Simulation summary

rev-vdW-DF2 predicts that romarchite (stannous oxide) has a V/N of 17.9 Å^3/atom. When SnO (P4/nmm) is measured, the volume is 18.13 Å³/atom (296 K, diffraction).

PET-MAD-S 1.6 (machine-learned potential) gives P substituting for C in rock-salt VC (Fm-3m) (1 in 16) a substitution energy of 1.45 eV.

PBEsol predicts that a substitutional S impurity at the C site (S_C) (site 2 of 2) in Ta3Nb3C2N (P3) (16.7% S substitution) has a cell length a of 5.390 Å, a unit-cell edge length c of 4.960 Å, an average nearest-neighbor distance at the 6-coordinate dopant site of 2.326 Å and a volume change per atom of 2.849 %.

r²SCAN+rVV10 gives a neutral O interstitial defect (O_i) in WTaTe4 (P-6m2) (supercell of 24 atoms) a density of states within about 0.4 eV of the Fermi energy of 0.393 states/eV per atom.

rSCAN gives Ba3SrS6 (Imm2) (remark: doubtful: it includes the strain energy of another functional's geometry) a mixing energy relative to Ba2S3 and Sr2S3 in the I41md structure of 4.588 meV/atom.

LDA predicts that neutral interstitial C (C_i) in WC-type molybdenum monocarbide (supercell size: 36 atoms, chemical potential limit: C-rich) (remark: doubtful: it includes the strain energy of another functional's geometry) has a ΔE_f of 3.39 eV.

PBEsol gives the (001) Ta4InTe4Se4 surface (F-43m) (16.5-Å-thick slab) a density of states within about 0.2 eV of the Fermi energy of 0.444 states/eV per atom.

PBE gives a substitutional Zr impurity at the Sc site (Zr_Sc) in ScGaAlN3 (P3m1) (1/4 substitution) a cell length a of 3.050 Å, a unit-cell edge length c of 7.457 Å, an average nearest-neighbor distance at the 6-coordinate dopant site of 2.224 Å and a volume change per atom of 0.837 %.

PBE gives TaW2Si6 (Fmmm) a V/N of 14.1 Å^3/atom.

r²SCAN+D4 gives the (0001) Ag2In3 surface (P-3m1) (17.5-Å-thick slab) (remark: doubtful: it includes the strain energy of another functional's geometry) a surface energy of 0.55 J m-2.

r2SCAN gives the (001) rock-salt magnesium telluride surface (11.9-Å-thick slab) a calculated VBM–CBM gap of 1.29 eV. When bulk MgTe (phase not stated) is measured, the band gap is 3.49 eV.

rev-vdW-DF2 gives rock-salt lanthanum monoselenide (Fm-3m) a density of states within about 0.4 eV of the Fermi energy of 0.500 states/eV per atom.

PBEsol gives the (110) surface of CsCl-type SiCo (Pm-3m) (17.7 Å film) (remark: doubtful: it includes the strain energy of another functional's geometry) a surface energy of 1.24 J m-2.

HSE06@PBE gives the (11-20) Cd2SeTe surface (R3m) (4.5-Å-thick slab) a calculated VBM–CBM gap of 2.65 eV.

SevenNet-0 (machine-learned potential) predicts that LaLuY2O6 (P3m1) has a V/N of 14.2 Å^3/atom.

r2SCAN predicts that the (110) aluminium nitride surface (F-43m) (6.2-Å-thick slab) has an avg. NN distance r_NN of 1.817 Å, a geometric slab thickness excluding atomic radii of 4.592 Å and a closest atom–atom distance of 1.780 Å.

WC gives Zr substituting for Ti (site 2 of 2) in Ti5CoIn2N2 (I4/mmm) (5% Zr) (remark: not the ground state) a density of states within about 0.4 eV of the Fermi energy of 0.947 states/eV per atom, a spin polarization ratio near the Fermi energy of -9.73 %, a total spin magnetic moment of the cell of 5.483 μB and a highest spin magnetic moment among all atomic sites of 0.742 μB.

rSCAN gives the (110) elemental silicon surface (7.7-Å-thick slab passivated with hydrogen) a calculated lowest direct bandgap of 1.432 eV. In experiments on bulk Si (diamond, Fd-3m), the smallest direct gap is 3.45 eV (single crystal, onset of direct transitions).

MACE-MPA-0 (machine-learned potential) predicts that a neutral N vacancy (next to 1 Ge and 2 Si) in Ge3Si3N8 (R3) (28-atom cell, from the pure elements) has a ΔE_f of 3.20 eV.

PBEsol gives a neutral As-site vacancy (V_As) in ilmenite-type lithium metaarsenate (R-3) (supercell of 40 atoms) a total spin magnetic moment of the cell of 5 μB and a highest spin magnetic moment among all atomic sites of 0.397 μB.

PBE predicts that BaPbTi2O6 (I4mm) has a mass density of 6.258 g/cc, an avg. NN distance r_NN of 2.025 Å, a cell length a of 5.501 Å, a unit-cell edge length c of 9.406 Å, an average distance from Pb to its 4 nearest neighbors of 2.467 Å and an average distance from Ba to its 4 nearest neighbors of 2.773 Å.

LDA gives a neutral Al interstitial in hcp Al (P63/mmc) (48-atom cell) (remark: doubtful) a density of states within about 0.4 eV of the Fermi energy of 0.435 states/eV per atom.

PBE+D3(BJ) predicts that TiZr3SSe7 (P3m1) has a cell length a of 3.665 Å and a unit-cell edge length c of 23.76 Å.

LDA predicts that SnPbGe2Se4 (Pm) (remark: doubtful: it includes the strain energy of another functional's geometry) has a mixing energy relative to SnGeSe2 and PbGeSe2 in the P21/m structure of 8.856 meV/atom.

rev-vdW-DF2 predicts that HfTi3N2 (Amm2) (remark: doubtful: it includes the strain energy of another functional's geometry) has a heat of formation of -1.42 eV/atom.

r2SCAN predicts that the (001) NbPS surface (Immm) (12.0-Å-thick slab) has a density of states within about 0.2 eV of the Fermi energy of 0.284 states/eV per atom.

optB88-vdW predicts that the (010) HfZr2TiN2 surface (Amm2) (7.6-Å-thick slab) (remark: doubtful: it includes the strain energy of another functional's geometry) has a surface energy of 2.51 J m-2.

r2SCAN gives rock-salt hafnium monocarbide (Fm-3m) a V/N of 12.5 Å^3/atom.

PBE gives the (110) β-strontium disilicide surface (6.3-Å-thick slab) a surface energy of 0.65 J m-2.

rev-vdW-DF2 gives a neutral Te-site vacancy (V_Te) in NbWS3Te (P3m1) (+0.8% biaxial strain in the (0001) plane of the ordered structure, 24-atom supercell) a mean outward NN displacement Δr around the defect of -0.089 Å and a maximum host-atom displacement of 0.113 Å.

PBE predicts that the (001) surface of GaAl2 (C2/m) (9.4 Å film) has a surface energy of 0.65 J m-2.

PBEsol gives the (001) tetragonal barium dioxide surface (16.9-Å-thick slab) a surface energy of 0.29 J m-2.